First-principles data

cinnabar-type HgSe (P3221) by DFT-r2SCAN -> modulus of elasticity in shear 11 GPa, modulus of elasticity in tension 26 GPa; vs experiment: HgSe (F-43m): shear modulus 14.8 GPa (isotropic average of measured elastic constants)